Simulation summary

According to r2SCAN, CdK2SiO4 [#82] has an atomic volume of 15.7 Å3/atom. At the r2SCAN+rVV10 level, the (0001) surface plane of Li2HfCl6 (lithium hafnium chloride) [#162] shows an ionization potential (semilocal DFT) of 8.50 eV and a semilocal EA of 4.33 eV. According to DD-RSH-CAM with spin-orbit coupling, TlNa3F6 [#14] has a calculated Eg of 9.59 eV. At the r2SCAN level, the (201) surface plane of Pt4Co5Mn [#5] shows a surface energy of 1.94 J m⁻². According to r2SCAN, the (0001) surface plane of Sn3NiCo [#164] has a r2SCAN E_ads(H2S, molecular) of -0.14 eV. At the r2SCAN level, the (20-23) surface plane of AlW3Hf2 [#194] shows a surface energy of 2.84 J m⁻². According to r2SCAN, Mn3N [#65] has an atomic volume of 12.2 Å3/atom. According to HSEsol, Ba23HgSb8B8O24 [#156] has an atomic volume of 24.5 Å3/atom. According to r2SCAN, Zr3MgN4 [#221] has a density of 6.29 g/cm³, an energy above the lowest-energy combination of other phases of -19 meV/atom, a cohesive energy (E_coh) of 6.55 eV atom⁻¹ and a total DOS at the Fermi energy of 0.16 per eV per atom. According to r2SCAN+rVV10, Pd5Na2GeI2Br2 [#139] (treated as non-magnetic) has an atomic volume of 23.0 Å3/atom. At the r2SCAN+rVV10 level, Cd2HgRb2Te4 [#46] shows a formation enthalpy of -0.74 eV atom⁻¹. According to r2SCAN, the (11-20) surface of Pd8InB [P-31m] has a work function φ of 4.80 eV. At the r2SCAN level, Y2BiInO7 [C2221] shows a density of 6.70 g/cm³ and a cohesive energy (E_coh) of 5.41 eV atom⁻¹. At the r2SCAN level, Os3Zr3SiP2 [#189] shows a formation enthalpy of -1.04 eV atom⁻¹. At the r2SCAN level, Nd3BeAlS7 [P63mc] shows an atomic volume of 22.1 Å3/atom. According to r2SCAN+rVV10, PrBr2Cl [#11] has a density of 4.89 g/cm³ and an energy above the lowest-energy combination of other phases of -1 meV/atom. According to r2SCAN, Nb7HfMgC6As4 [#6] has a density of 7.29 g/cm³, an energy above the lowest-energy combination of other phases of 115 meV/atom, a cohesive energy (E_coh) of 6.43 eV atom⁻¹ and a total DOS at the Fermi energy of 0.46 per eV per atom. According to r2SCAN, MnAlB4 [Pbam] has a modulus of rigidity (G) of 125 GPa and a modulus of elasticity of 308 GPa. At the HSE06 level, CrVO4-type indium phosphate shows an atomic volume of 12.3 Å3/atom. Experiment gives it a volume of 11.75 Å³/atom (diffraction). According to r2SCAN+U, the (10-11) surface plane of MnCaTeO6 [#149] (remark: may be polar) has a surface energy of 1.17 J m⁻². According to r2SCAN+rVV10, a neutral Bi monovacancy in BiAu2YLa4 [#12] (Bi-rich chemical potentials) has a formation energy of 3.27 eV. According to r2SCAN+rVV10, Ti16CsSb18 [#25] (treated as non-magnetic) has a density of 5.97 g/cm³, a cohesive energy (E_coh) of 4.24 eV atom⁻¹ and a total DOS at the Fermi energy of 0.637 per eV per atom. At the r2SCAN level, Ti4Co7Si4 [P42/nmc] shows a calculated Eg of 0.00 eV. According to r2SCAN+rVV10, AgY3SiSe7 [#146] has a calculated Eg of 1.43 eV. According to r2SCAN, Hf5Ge2Si3O20 [#82] has a modulus of rigidity (G) of 111 GPa and a modulus of elasticity of 290 GPa. According to r2SCAN, AlPd2La2 [#71] has a density of 7.39 g/cm³, an energy above the lowest-energy combination of other phases of 21 meV/atom, a cohesive energy (E_coh) of 4.75 eV atom⁻¹ and a total DOS at the Fermi energy of 0.70 per eV per atom. At the r2SCAN level, the (001) surface plane of RuNiSbTe3 [#4] (slab: large) shows a ΔE_OH* (r2SCAN) of 0.52 eV, a ΔE_OOH* (r2SCAN) of 3.63 eV and an adsorption energy of OH relative to that of OOH at the r²SCAN level of -3.11 eV. According to HSE06, TaAgK2Te2Se2 [#43] has a calculated smallest direct band-gap energy Eg,dir of 2.26 eV. At the PBEsol level, Pt8K2P [#38] shows a density of 13.92 g/cm³ and a total DOS at the Fermi energy of 0.60 per eV per atom. According to r2SCAN, the (12-32) surface plane of GaNi3Mg2 [#166] (treated as non-magnetic) has a surface energy of 1.75 J m⁻². At the r2SCAN+D4 level, Ge2Si5H2 [#39] shows a modulus of rigidity (G) of 14 GPa and a modulus of elasticity of 36 GPa. According to HSE06, Pb8Li6NaCl24 [#5] has a calculated Eg of 1.54 eV.